LiBiCl4, freestanding sheet, under an in-plane biaxial strain of -1.5%
functional: HSE06@PBE
theoretical Eg (direct): 4.163 eV

ZrSn4S8Se2 in P3m1
functional: hybrid DFT (HSE06)
theoretical Eg (direct): 1.820 eV

GaAlPAs in Pmm2, (001) in-plane biaxial strain of +1%
functional: GW (G₀W₀@PBE)
theoretical Eg (direct): 1.981 eV

SrHfO3 in Pm-3m, at the lattice parameters of SrTiO3
functional: GW (G₀W₀@PBE)
theoretical Eg (direct): 5.897 eV
measured: SrHfO3 (Pnma): band gap = 6.1 eV (film, spectroscopic ellipsometry)

Sn2GeSi in P3m1
functional: LAK
remark: doubtful: the gap is so narrow that the bands may be crossed or inverted
theoretical Eg (direct): 0.071 eV

AlBN2 in Pmm2
functional: rev-vdW-DF2
theoretical Eg (direct): 3.304 eV

Al4SiO8 in C2/m, at 1.5 GPa
functional: HSE06@PBE
theoretical Eg (direct): 6.792 eV
measured: Al4SiO8 (mullite, Pbam) at ambient pressure: band gap = 7.7 eV (single crystal, 2:1-mullite)

LaScO3 in P3m1, pressurized to 8 GPa
functional: DFT (PBE)
theoretical Eg (direct): 3.902 eV
measured: LaScO3 (Pnma) at ambient pressure: band gap = 6.0 eV (onset of optical conductivity)